DFT results

SrMg2Sn [P4/nmm, tetragonal] / DFT-r2SCAN / field gradient Vzz (Sr): 3.49 ×10²¹ V/m² / field gradient's asymmetry (Sr): 0.00 / quadrupole coupling size (Sr): 25.8 MHz / highest NQR line (Sr): 4.29 MHz / field gradient Vzz (Sn): 10.2 ×10²¹ V/m² / field gradient's asymmetry (Sn): 0.00
ZnIn2Ga6 [P2/m] / DFT-r2SCAN / resistivity times mean free path along worst axis: 10.5 ×10⁻¹⁶ Ω m²
Cs3Ga3V4O16 [P-1, triclinic] / DFT-r2SCAN / formation energy: -2.4 eV/atom
La2AlCrO6 [C2/m, monoclinic] / r2SCAN+U shifted to the HSE06 gap / refractive index at 589 nm (nearly perpendicular to the bc plane): 2.12 / refractive index at 589 nm (at 9° from b): 2.12 / refractive index at 589 nm (at 4° from c): 2.15
Fe3B7O13I boracite [F-43c, cubic] / r2SCAN+U / formation energy: -2.3 eV/atom
KH [Fm-3m] / DFT-r2SCAN / bulk modulus: 14 GPa; vs measured: bulk modulus = 15.6 GPa (powder, high-pressure X-ray diffraction)
CuZn11Mo12O48 [P1] / r2SCAN shifted to the HSE06 gap / onset of direct absorption at 1 per μm: 4.84 eV / calculated onset above band gap: 0.79 eV / onset of direct absorption at 10 per μm: 6.50 eV / direct absorption at 589 nm: 0.00 per μm / efficiency of an ideal solar cell 0.5 μm thick by direct absorption: 0.0 %
Sr5Bi2Te2S6 [P-3m1] / r2SCAN+rVV10 / distance to the next valence band: 0.44 eV
HfNb2Ga4 [I4/mmm] / DFT-r2SCAN / interband ε2 (0.5 eV): 61 / interband ε2 (0.75 eV): 49 / interband ε2 (1 eV): 37 / interband ε2 (1.25 eV): 31 / interband ε2 (1.5 eV): 27 / interband ε2 (2 eV): 19
D023 MgAg3 / DFT-r2SCAN / plasma frequency: 7.46 eV / rms Fermi velocity: 12.8 ×10⁵ m/s / resistivity times mean free path: 11.8 ×10⁻¹⁶ Ω m² / lowest plasma frequency: 6.20 eV / highest plasma frequency: 8.02 eV / resistivity times mean free path along best axis: 10.4 ×10⁻¹⁶ Ω m²
Pm(SeO3)Cl [Pnma, orthorhombic] / DFT-HSE06 (remark: 4f levels left out) / calculated band gap: 6.0 eV
V2W3Ru [I41/amd] / DFT-r2SCAN (remark: metallic, and in good metals electrons carry most of the heat) / bulk over shear modulus: 2.23 / longitudinal sound speed: 5.61 km/s / transverse sound speed: 2.97 km/s / mean sound speed: 3.32 km/s / Debye temperature: 404 K / minimum lattice thermal conductivity: 1.1 W/(m K)
HfZrNi2Sn2 [Pm, monoclinic] / DFT-r2SCAN / electrons per atom (filled shells, Hf 5d): 3.1 / band centre from the valence band top (filled shells, Hf 5d): -2.08 eV / electrons per atom (filled shells, Zr 4d): 3.1 / band centre from the valence band top (filled shells, Zr 4d): -1.95 eV / electrons per atom (filled shells, Ni 3d): 8.8 / band centre from the valence band top (filled shells, Ni 3d): -2.04 eV
CsRbSiS3 [C2/m, monoclinic] / r2SCAN+rVV10 / hole mass (at 4° from a): 3.2 m_e / hole mass (along b): 9.4 m_e / hole mass (at 4° from the normal to the ab plane): 13 m_e
Li2AgRuF8 [Cmmm] / DFT-r2SCAN / formation energy: -2.2 eV/atom
Fe2RhSi [P4mm, tetragonal] / DFT-r2SCAN / electrons per atom (filled shells, Fe 3d): 6.8 / band centre from the Fermi level (filled shells, Fe 3d): -2.80 eV / electrons per atom (filled shells, Rh 4d): 8.5 / band centre from the Fermi level (filled shells, Rh 4d): -3.49 eV / electrons per atom (filled shells, Si 3p): 2.9 / band centre from the Fermi level (filled shells, Si 3p): -5.15 eV
RbBaSbSe4 [P21/m, monoclinic] / r2SCAN+rVV10 / mean Bader basin volume (Rb): 29.3 Å³ / mean Bader basin volume (Ba): 28.1 Å³ / mean Bader basin volume (Sb): 21.5 Å³ / mean Bader basin volume (Se): 40.6 Å³
TmNiSn [Pnma, orthorhombic] / DFT-r2SCAN / field gradient Vzz (Ni): 2.09 ×10²¹ V/m² / field gradient's asymmetry (Ni): 0.90 / quadrupole coupling size (Ni): 8.19 MHz / highest NQR line (Ni): 4.62 MHz / field gradient Vzz (Sn): 10.7 ×10²¹ V/m² / field gradient's asymmetry (Sn): 0.08
RbTlCuCl4 [P21/m, monoclinic] / r2SCAN+U+rVV10 / field gradient Vzz (Rb): -3.17 ×10²¹ V/m² / field gradient's asymmetry (Rb): 0.40 / quadrupole coupling size (Rb): 10.2 MHz / highest NQR line (Rb): 5.25 MHz / field gradient Vzz (Tl): -4.90 ×10²¹ V/m² / field gradient's asymmetry (Tl): 0.80
Ba3SnTe4 [P4/mmm, tetragonal] / r2SCAN+rVV10 / elastic constant (C11): 59.8 GPa / elastic constant (C12): 35.2 GPa / elastic constant (C13): 8.6 GPa / elastic constant (C33): 85.3 GPa / elastic constant (C44): 10.0 GPa / elastic constant (C66): 39.7 GPa
Rh2AgZn9 [P4/mmm] / DFT-r2SCAN / mean Bader charge (Rh): -0.69 e / mean Bader charge (Ag): -0.35 e / mean Bader charge (Zn): 0.19 e
Rb2KAs2Cl9 [P321, trigonal] / r2SCAN+rVV10 / field gradient Vzz (Rb): -0.27 ×10²¹ V/m² / field gradient's asymmetry (Rb): 0.00 / quadrupole coupling size (Rb): 0.869 MHz / highest NQR line (Rb): 0.435 MHz / field gradient Vzz (K): 0.59 ×10²¹ V/m² / field gradient's asymmetry (K): 0.00
Sr11(CN2)2N6 [P42/mnm, tetragonal] / DFT-r2SCAN / mean Bader charge (Sr): 1.41 e / mean Bader charge (C): 1.58 e / mean Bader charge (N): -1.86 e
TiTe [Pnma, orthorhombic] / DFT-r2SCAN / mean Bader basin volume (Ti): 12.6 Å³ / mean Bader basin volume (Te): 32.3 Å³
CsHg2VCl8 [P-1, triclinic] / r2SCAN+rVV10 / volume: 28 Å³/atom
Mn3Pd2Au6 [C2/m, monoclinic] / DFT-r2SCAN / sizes of spin moments (with spin-orbit coupling, Mn): 4.17 μB / net spin moment (with spin-orbit coupling): 13.38 μB per formula unit
Na2Ca2IrO6 [C2/m, monoclinic] / DFT-r2SCAN / energy above hull: 55 meV/atom / cohesive energy: 4.75 eV/atom / density: 4.46 g/cm³ / formation energy with spin-orbit coupling: -1.988 eV/atom
C10H14ClNO3 [P21] / r2SCAN+rVV10 / distance to the next valence band: 0.00 eV
Na2VO2(PO4) [P21/c] / DFT-r2SCAN / energy above hull: 0.0 meV/atom / cohesive energy: 5.18 eV/atom / density: 2.76 g/cm³
double perovskite Bi2NiMnO6 [P21/c, monoclinic] / r2SCAN+U / electron mass (at 21° from the normal to the bc plane): 0.59 m_e / electron mass (along b): 0.70 m_e / electron mass (at 21° from c): 1.0 m_e
Y5Au2In [I4/mcm, tetragonal] / DFT-r2SCAN / states at Fermi level with spin-orbit coupling: 1.08 per eV per atom
Ni2GaO2(BO3) [Pbam] / r2SCAN+U shifted to the HSE06 gap / refractive index at 589 nm (along a): 1.96 / refractive index at 589 nm (along b): 1.93 / refractive index at 589 nm (along c): 1.90